Calculated properties

PtPdHgIn (space group Pmmm), P = 12 GPa
functional: SevenNet-l3i5 (machine-learned potential)
atomic volume: 16.8 Å3/atom

CuFe2Se4 (space group C2/m)
functional: DFT-PBEsol
atomic volume: 16.2 Å3/atom

Pb6Zn4Se4TeS5 (space group Pm)
functional: DFT-PBEsol
atomic volume: 25.5 Å3/atom

Ti3Sn (space group Pm-3m), -1.2% biaxial strain in the (110) plane
functional: DFT (r2SCAN)
atomic volume: 17.6 Å3/atom

stannite-type CZGS, uniaxial [001] strain of +3%
functional: PET-OMat-S (machine-learned potential)
atomic volume: 19.2 Å3/atom

NiCr2TiO6 (space group R3)
functional: PET-OMat-S (machine-learned potential)
atomic volume: 10.3 Å3/atom

V2WFe (space group Fm-3m)
functional: DFT (r2SCAN)
atomic volume: 13.0 Å3/atom

SrFeBi2O6 (space group R3), uniaxial [0001] strain of +2%
functional: DFT (r2SCAN)
atomic volume: 14.8 Å3/atom

MgW2O6 (space group P-31m)
functional: PET-OMAD-S (machine-learned potential)
atomic volume: 11.2 Å3/atom

C5H4N2O3S2 (space group P-1), P = 2 GPa
functional: r2SCAN+D3(BJ)
atomic volume: 9.9 Å3/atom
experimental value: C5H4N2O3S2 (P-1) at ambient pressure: volume 11.38 Å³/atom (293 K, diffraction)

CaLi2Al (space group P63/mmc)
functional: DFT-PBEsol
atomic volume: 22.0 Å3/atom

TaV2Rh3Ni6 (space group C2/m), biaxially strained by +1.5% in the (100) plane
functional: hybrid DFT (HSE06)
atomic volume: 12.3 Å3/atom